Within DFT (PBEsol), ZnPbK₂As₂ (P6̄m2) (remark: doubtful) is found to have an electronic DOS in a window of about ±0.2 eV centered on the Fermi energy of 0.380 states/eV per atom.

Within DFT (r2SCAN), Ga₃Fe (P4₂/mnm) ((001) in-plane biaxial strain of +2%, no out-of-plane cell relaxation) (remark: doubtful) is found to have an electron effective mass m* of 1.09 m₀.

Measurements on unstrained CuI (P63mc) find a volume of 28.51 Å³/atom (diffraction). Within DFT (LDA), wurtzite CuI (ε_[0001] = +1%, uniaxial) is found to have an atomic volume of 25 Å³/atom.

B2 IrAl (Pm-3m) (at 6 GPa) was studied in MACE-MPA-0 (machine-learned potential), where its atomic volume equals 13 Å³/atom.

Within DFT (PBEsol), AlGaAsSb (P3m1) (+2% biaxial strain parallel to (0001)) is found to have a strain energy of 8.422 meV atom⁻¹ and an average in-plane stress (σ_xx + σ_yy)/2 (tensile > 0) of 2.611 GPa.

Zr₃Se (P6₃22) was studied in DFT (PBE), where its atomic volume equals 24 Å³/atom.

Co₂MoB₄ (Immm) ((010) in-plane biaxial strain of +3%, no out-of-plane cell relaxation) was studied in DFT (r2SCAN), where its calculated bandgap equals 0.0 eV.

Within DFT (PBE), Mo₆WC₇ (Cm) ((100) in-plane biaxial strain of +2%, no out-of-plane cell relaxation) is found to have a ⟨d_NN⟩ of 2.205 Å, a d_min(W–first shell) of 2.201 Å and a largest W–ligand distance in the first coordination shell of 2.241 Å.

Experimentally, CaMgSi2O6 (C2/c) has a = 9.747, b = 8.932, c = 5.249 Å (powder XRD, on the paper's own axes). Experimentally, unstrained CaMgSi2O6 (clinopyroxene, C2/c) has a density of 3.28 g/cm³ (298 K). Within DFT (PBE), diopside (CaMgSi2O6) (C2/c) (+0.75% uniaxial strain along [010]) is found to have a length of lattice vector a of 9.871 Å, a b lattice parameter of 9.095 Å, a lattice constant c of 5.326 Å, a ρ of 3.137 g/cc, a ⟨d_NN⟩ of 1.746 Å and a d_min(Ca–first shell) of 2.345 Å.

RuIr2Co2 (I4/mmm) was studied in DFT (PBEsol), where its atomic volume equals 13 Å³/atom.

Within PBE+U, CoLi₂OF₂ (P4/nmm) is found to have an atomic volume of 9 Å³/atom.

Within DFT (PBEsol), TaIrO4 (P21/c) (at 15 GPa) is found to have a calculated bandgap of 0.2 eV.

ordered Hf₀.₂₅Zr₀.₇₅S₂ (P1) was studied in SevenNet-l3i5 (machine-learned potential), where its atomic volume equals 20 Å³/atom.

Sn (Pm3̄m) was studied in DFT (LDA), where its second-order elastic constant C44 equals 5.14 GPa.

In the lab, unstrained CsBr (Pm-3m) shows a highest zone-centre phonon of 76.39 cm⁻¹ (measured phonon dispersion). CsCl-type CsBr (Pm3̄m) (+1.2% biaxial strain parallel to (110)) was studied in PET-OMAD-S (machine-learned potential) (remark: without LO-TO splitting), where its ω_max(Γ) equals 68 1/cm.

When C (diamond, Fd-3m) is measured, the band gap is 5.48 eV (CVD). Within r²SCAN+rVV10, rhombohedral graphite (C) (R-3m) (started as R-3m (form 1)) (remark: doubtful: the gap is so narrow that the bands may be crossed or inverted) is found to have a calculated bandgap of 0.0 eV.